r2SCAN gives Sc3Y2AlN6 (space group C2) (remark: doubtful) a CBM effective mass of 0.34 m₀. PBEsol predicts that the In3P2As(100) surface (space group I-4m2) (d_slab = 4.2 Å) has a theoretical band gap of 1.61 eV. LDA gives a neutral chromium-site vacancy in CuCrS2 (space group R3m) (in-plane strain: +3% biaxial, plane: (0001), cell size: 28 atoms, μ_i = μ_i(pure element)) a formation energy E_f of 1.71 eV. PBE predicts that sulfur on the phosphorus site (8-fold site) in Sr3P4 (space group Cc) (1 out of 16) (remark: doubtful: it includes the strain energy of another functional's geometry) has a substitution energy of -0.06 eV. Stillinger-Weber (force field) predicts that the Cd3SSeTe(11-20) surface (space group P3m1) (d_slab = 8.8 Å) has a γ_surf of 0.70 J/m^2. When MgZnO2 (alloy, P63mc) is measured, the band gap is 4.5 eV (film). PBEsol predicts that the MgZnO2(11-20) surface (space group P3m1) (d_slab = 8.2 Å) has a theoretical direct band gap of 1.976 eV. r2SCAN gives the Ag3PS4(100) surface (space group Pmn21) (d_slab = 3.8 Å) an ionization energy of 5.44 eV. PBEsol gives TiSiC2 (space group P3m1) an a-axis length of 3.178 Å and a unit-cell parameter c of 21.16 Å.